DFT results

Sc₄ZrC₄ (I4/m)
functional: WC
remark: doubtful: it includes the strain energy of another functional's geometry
formation enthalpy: -0.49 eV atom⁻¹

Zn₅S₂SeTe₂ (I4̄m2)
functional: r2SCAN+SOC
remark: doubtful: it includes the strain energy of another functional's geometry
formation enthalpy: -0.74 eV atom⁻¹

ZnB2GeO6 (R-3)
functional: r2SCAN
formation enthalpy: -2.16 eV atom⁻¹

Mg₂Zn₂S₃Se (Cmm2)
functional: revTPSS
remark: doubtful: it includes the strain energy of another functional's geometry
formation enthalpy: -1.05 eV atom⁻¹

LaSnSbS6 (P312)
functional: MACE-MPA-0 (machine-learned potential)
formation enthalpy: -0.63 eV atom⁻¹

CaV2Ga4 (I4/mmm)
functional: r2SCAN-L
formation enthalpy: -0.31 eV atom⁻¹

Mo₃S₃Se₂Te (Cm)
functional: rVV10
formation enthalpy: -0.70 eV atom⁻¹

Ca₂Mg₂Au₄AlGa (C222)
functional: r2SCAN
formation enthalpy: -0.66 eV atom⁻¹

Mg₆GeO₈ (Fm3̄m)
functional: LDA
remark: doubtful: it includes the strain energy of another functional's geometry
formation enthalpy: -2.94 eV atom⁻¹

SrRhSn (P4/nmm)
functional: HSE06
formation enthalpy: -0.73 eV atom⁻¹

Ba3GeO (Imma)
functional: PBEsol
formation enthalpy: -1.39 eV atom⁻¹

HfCl₂Br₂ (P2/c)
functional: r2SCAN+D3(BJ)
formation enthalpy: -1.98 eV atom⁻¹

ZnIn₂GeN₄ (I4̄2m)
functional: LDA
remark: doubtful: it includes the strain energy of another functional's geometry
formation enthalpy: -0.28 eV atom⁻¹

Ti₃Zn₂Al (P4/mmm)
functional: HSE06
formation enthalpy: -0.25 eV atom⁻¹

K₂PtS₂ (Cmc2₁)
functional: r2SCAN+D3(BJ)-ATM
formation enthalpy: -1.17 eV atom⁻¹

ordered Ba₀.₂₅Sr₀.₇₅S (P4/mmm)
functional: r2SCAN
formation enthalpy: -2.46 eV atom⁻¹

Ta3Rh5 (Cmmm)
functional: WC
remark: doubtful: it includes the strain energy of another functional's geometry
formation enthalpy: -0.52 eV atom⁻¹

FePt (Amm2)
functional: PBEsol
formation enthalpy: -0.11 eV atom⁻¹
experiment: FePt (P4/mmm): formation enthalpy -46 kJ/mol (high-temperature direct synthesis calorimetry)

Cd5ZnSe4Te2 (Cm)
functional: rev-vdW-DF2
formation enthalpy: -0.51 eV atom⁻¹

Al₂Ga₂GeO₈ (C2/m)
functional: r2SCAN+D3(BJ)-ATM
remark: doubtful: it includes the strain energy of another functional's geometry
formation enthalpy: -2.51 eV atom⁻¹

MgZn₄SSe₄ (I4̄m2)
functional: PBEsol
formation enthalpy: -0.80 eV atom⁻¹

Ba₄Hf₃SnO₁₂ (P4/mmm)
functional: MACE-MPA-0 (machine-learned potential)
formation enthalpy: -3.23 eV atom⁻¹

Ba₃TiS₄O (R3m)
functional: HSE06
formation enthalpy: -2.22 eV atom⁻¹

AgGaGeSe₄ (I4̄)
functional: vdW-DF-cx
remark: doubtful: it includes the strain energy of another functional's geometry
formation enthalpy: -0.31 eV atom⁻¹

MgPbCdSnTe₄ (P2/m)
functional: HSE06
formation enthalpy: -0.50 eV atom⁻¹

Ag₂InGaSe₄ (I4̄2m)
functional: r2SCAN+SOC
formation enthalpy: -0.52 eV atom⁻¹

K₂ScInI₄Br₂ (P1̄)
functional: LDA
formation enthalpy: -1.65 eV atom⁻¹

Hf₃Ta₅V₄ (I4mm)
functional: PET-OMat-S (machine-learned potential)
formation enthalpy: 0.09 eV atom⁻¹

Lu₂C₃N₆ (C2/m)
functional: SevenNet-0 (machine-learned potential)
formation enthalpy: -0.89 eV atom⁻¹

ZrTa₂W (P4/mmm)
functional: HSE06
remark: doubtful: it includes the strain energy of another functional's geometry
formation enthalpy: 0.08 eV atom⁻¹

Cd2ZnS3 (P63mc)
functional: SCAN+rVV10
remark: doubtful: it includes the strain energy of another functional's geometry
formation enthalpy: -0.81 eV atom⁻¹

BaNiRhGe₂ (I4̄m2)
functional: SevenNet-l3i5 (machine-learned potential)
remark: doubtful: it relaxed to a cell whose proportions differ from the given one's by over 8%
formation enthalpy: -0.63 eV atom⁻¹